Formula, Space group, System, Theory, Remark, Result, experiment
AlW5, C2/m, -, DFT-PBEsol, -, bulk elastic modulus 273 GPa, -
H-type lanthanum disilicate, "P-1, triclinic", uniaxial [010] strain of +1.5%, DFT-HSE06, -, calculated energy band gap 6.78 eV, -
Co6HfTaTiSi6, "Fmm2, orthorhombic", -, PET-OMat-S (machine-learned potential), -, atomic volume 13.0 Å^3/atom, -
CsRbV2F8, P4/nmm, -, PBE+U, -, formation energy -3.22 eV per atom, -
Ni2AuCuIn8, "P422, tetragonal", -, PET-OMat-S (machine-learned potential), without LO-TO splitting, ω_max(Γ) 186 cm^-1, -
Mn4Fe2GaGe, "Pmmm, orthorhombic", -, vdW-DF-cx, doubtful: it includes the strain energy of another functional's geometry, formation energy -0.02 eV per atom, -
C4H6Cl10Ge4, "P-1, triclinic", -, HSE06+D3, -, distance from C to its farthest first-shell neighbor 1.097 Å, -
NaSbTe2, "P1, triclinic", "P1-ordered, unlike-pair fraction 58%", DFT-HSE06, -, energy per atom referenced to the C2/c atomic arrangement 13.65 meV per atom, -
MgMoF6, P-31c, -1.6% biaxial strain in the (0001) plane, DFT-HSE06, -, perpendicular strain ε_⊥ along the (0001) normal 0.653 %, -
YCuCoGe2, I-4m2, -, MACE-MPA-0 (machine-learned potential), without LO-TO splitting, ω_max(Γ) 233 cm^-1, -
Hf6CN2, "P-31m, trigonal", -, r2SCAN+SOC, -, atomic volume 15.7 Å^3/atom, -
ilmenite-type ZnTiO3, R-3, +1% biaxial strain in the (0001) plane, DFT-HSE06, -, calculated energy band gap 4.81 eV, unstrained ZnTiO3 (R-3): band gap 3.1 eV
L12 Mn3Ge, Pm-3m, -, DFT (LDA), -, DOS near E_F (about ±0.2 eV) 1.127 states/eV per atom; Fermi velocity averaged over the Fermi surface 1.998 10⁵ m/s; spin polarization near E_F 65.17 %; largest single-site spin moment (m_max) 1.510 Bohr magnetons, "ordered moment 0.87 μB (powder, for Mn, saturation magnetisation per Mn)"
MgCu2SiS2Se2, "C2, monoclinic", -, DFT-HSE06, -, formation energy -0.76 eV per atom, -
CsYS2, "R-3m, rhombohedral", -, DFT-r2SCAN, -, formation energy -2.16 eV per atom, -
ordered HfAuAl1.5Ga0.5, "Fmmm, orthorhombic", -, PET-MAD-S 1.6 (machine-learned potential), -, minimum optical phonon frequency ω_min at the Γ point (imaginary modes negative) 65.88 cm^-1, -
BaSiOSe2, "P2_12_12_1, orthorhombic", -, DFT-r2SCAN, -, bulk elastic modulus 28 GPa, -
MnZn7, "R-3m, rhombohedral", -, DFT (LDA), -, DOS near E_F (about ±0.4 eV) 0.333 states/eV per atom; largest single-site spin moment (m_max) 2.455 Bohr magnetons, -
Ta6NbMo5, "Immm, orthorhombic", -, MACE-MPA-0 (machine-learned potential), -, minimum optical phonon frequency ω_min at the Γ point (imaginary modes negative) 106.5 cm^-1, -
Ti2RuNi2Si5, I4mm, I4mm order with 56% unlike pairs, DFT-r2SCAN, -, formation energy -0.41 eV per atom, -
Sr2AuSbO6, "C2/m, monoclinic", lattice fixed to that of Sr2AuBiO6, MACE-MPA-0 (machine-learned potential), -, bulk elastic modulus 72 GPa, -
ordered Mg0.25Cd0.5Hg0.25Se, "P3m1, trigonal", -, TM, -, formation energy -0.60 eV per atom, -
Mn5B6, "Cmmm, orthorhombic", spin polarization neglected, DFT-HSE06, -, DOS near E_F (about ±0.4 eV) 0.395 states/eV per atom; ΔE vs. FM start 1226 meV per Mn atom, -
V4Au, Fmmm, -, DFT-r2SCAN, -, atomic volume 14.2 Å^3/atom, -
MgCuAgI4, "C2, monoclinic", -, DFT-r2SCAN, -, atomic volume 35.2 Å^3/atom, -
LiAlSe2, R3m, -, DFT-r2SCAN, -, atomic volume 23.0 Å^3/atom, -
CoPdNi, "Imm2, orthorhombic", "(001) biaxial strain, ε = +1.6%", MACE-MPA-0 (machine-learned potential), -, atomic volume 12.9 Å^3/atom, -
Pt2ZnSi2, "C2/m, monoclinic", -, HISS, -, Debye temperature from elastic wave velocities 352.1 K, -
Cu2ZnSiS2Se2, "Fmm2, orthorhombic", under 8 GPa pressure, DFT-PBEsol, -, atomic volume 17.6 Å^3/atom, -
Li2BaSnO4, "I-42m, tetragonal", -, DFT-PBEsol, -, total (electronic + ionic) dielectric constant 10.7, -
AgAlSe2 (silver aluminum selenide), "P-4m2, tetragonal", "(001) biaxial strain, ε = -1.5%", DFT-r2SCAN, -, median optical excitation energy 5.943 eV; E_strained − E_unstrained 2.429 meV per atom; direction-averaged in-plane stress σ_ip (positive for tension) -1.056 GPa, -
PbMn2F6, "P-31m, trigonal", -, DFT-r2SCAN, -, electron effective mass 0.65 m0, -